First-principles data

Crystal	Symmetry	System	expt.	Functional	Result
AgTl2I3	R-3	-	a = 10.443, c = 19.935 Å (diffraction)	r2SCAN	a 10.62 Å; cell parameter along the c axis 19.96 Å
NbPd	P4/mmm	(110) facet, 11.8 Å film	-	BLYP	E<sub>vac</sub> − E<sub>F</sub> 3.93 eV
Mg<sub>7</sub>Sc<sub>7</sub>P<sub>2</sub>Se<sub>12</sub>	P1	middle pair	-	r2SCAN	average DOS within approximately ±0.4 eV of the Fermi level 0.487 states/eV per atom
Sc<sub>6</sub>Fe<sub>3</sub>Zn<sub>3</sub>BC<sub>2</sub>	C2/m	-	-	SCAN	average DOS within approximately ±0.4 eV of the Fermi level 0.422 states/eV per atom